- vacancy-ordered double perovskite rubidium hexachlorostannate(IV), under 1.5 GPa pressure: GW (G0W0 from PBE) theoretical smallest direct gap 4.847 eV [experiment: Rb2SnCl6 (Fm-3m) at ambient pressure: optical gap 4.42 eV (powder, diffuse reflectance)]
- InAlN2 [R3m]: revPBE+D3(BJ) theoretical smallest direct gap 1.017 eV [experiment: Al0.5In0.5N (alloy, wurtzite, P63mc): optical gap 2.56 eV (film, sputtered on sapphire, degenerate n-type 10^20-10^21 cm-3, Burstein-Moss shifted)]
- CaMg2As2 [P-3m1], lattice fixed to that of CaMg2Sb2: PBEsol+D3(BJ) theoretical smallest direct gap 0.900 eV
- zinc-blende mercury(II) telluride, under 4 GPa pressure: PBEsol0 theoretical smallest direct gap 0.360 eV [experiment: HgTe (F-43m) at ambient pressure: band gap 0.0 eV (300 K)]
- YScAlN3 [P3m1]: DFT (LDA) theoretical smallest direct gap 1.394 eV
- zinc-blende gallium monoarsenide [F-43m], under 2 GPa pressure: GW (G0W0 from PBE) theoretical smallest direct gap 1.233 eV [experiment: GaAs (sphalerite, F-43m) at ambient pressure: band gap 1.42 eV (298 K)]
- CaF2 (calcium difluoride) [Fm-3m]: DFT (LDA) theoretical smallest direct gap 7.630 eV [experiment: smallest direct gap 11.7 eV (fluorite, single crystal, Γ15-Γ1 interband transition, above exciton peak, reflection spectra)]
- ScGaN2 [P-4m2], lattice fixed to that of ScAlN2: GW (G0W0 from PBE) theoretical smallest direct gap 3.999 eV
- FeSi-type OsSi [P213]: DFT-HSE06 theoretical smallest direct gap 1.204 eV [experiment: band gap 0.34 eV (direct)]
- rock-salt AgCl [Fm-3m], at 2 GPa: DFT (LDA) theoretical smallest direct gap 3.263 eV [experiment: AgCl (Fm-3m) at ambient pressure: smallest direct gap 5.15 eV (single crystal, direct transition at zone centre)]
- ZnSiN2 (zinc silicon nitride) [R-3m], +2% equibiaxial strain in (11-20): HSE06@PBE theoretical smallest direct gap 3.970 eV
- ScAlN2 [R-3m]: DFT (LDA) theoretical smallest direct gap 2.472 eV
- zinc-blende CdS [F-43m]: DFT-PBE theoretical smallest direct gap 1.163 eV [experiment: band gap 2.48 eV (cubic)]
- zinc-blende InP [F-43m], +2% biaxial strain in the (110) plane: PBE0@PBE theoretical smallest direct gap 1.645 eV [experiment: unstrained InP (sphalerite, F-43m): band gap 1.35 eV (at Γ)]
- cubic barium metastannate, under 5 GPa pressure: GW (G0W0 from PBE) theoretical smallest direct gap 3.138 eV [experiment: BaSnO3 (cubic perovskite, Pm-3m) at ambient pressure: smallest direct gap 3.57 eV (single crystal, 300 K, STEM-EELS)]
- B1 calcium monotelluride: GW (G0W0 from PBE) theoretical smallest direct gap 3.969 eV
- KF (potassium fluoride) [Fm-3m], -1% equibiaxial strain in (001): WC theoretical smallest direct gap 6.330 eV [experiment: unstrained KF (rocksalt, Fm-3m): band gap 10.7 eV]
- alpha-alane (aluminum trihydride), under 5 GPa pressure: PBE0 theoretical smallest direct gap 5.199 eV [experiment: AlH3 (R-3c) at ambient pressure: optical gap 3.72 eV (powder, UV-vis diffuse reflectance absorption edge)]
- tetragonal PbTiO3 [P4mm], at 20 GPa: DFT (LDA) theoretical smallest direct gap 1.378 eV
- NaInSe2 [R-3m]: HSE06@PBE theoretical smallest direct gap 2.083 eV
- In3P2As [I-4m2]: mBJ theoretical smallest direct gap 1.241 eV
- AlGa2P2As [I-4m2]: HSE06@PBE theoretical smallest direct gap 2.203 eV
- AlBN2 [R3m], -1% strain applied along the [0001] axis: PBE0@PBE theoretical smallest direct gap 6.066 eV
- ZrGeC2 [R3m]: HSE06@PBE theoretical smallest direct gap 1.974 eV
- HgZnTe2 [P-4m2]: PBE0 theoretical smallest direct gap 1.650 eV
- ScInN2 [P-4m2], -1.2% strain applied along the [001] axis: DFT-r2SCAN theoretical smallest direct gap 2.373 eV
- cubic CsO4Cl: GW (G0W0 from PBE) theoretical smallest direct gap 8.666 eV
- YNiSb [F-43m], +3% uniaxial strain along [001]: HSEsol theoretical smallest direct gap 1.492 eV
- PbHgO2 [R-3m]: HSE06@PBE theoretical smallest direct gap 2.648 eV
- OsS2 [Pa-3], on the lattice of FeS2: LAK theoretical smallest direct gap 0.599 eV
- alpha-GeTe [R3m], +1% biaxial strain in the (0001) plane: PBE0@PBE theoretical smallest direct gap 1.550 eV
- B2NP [P3m1]: revPBE theoretical smallest direct gap 0.851 eV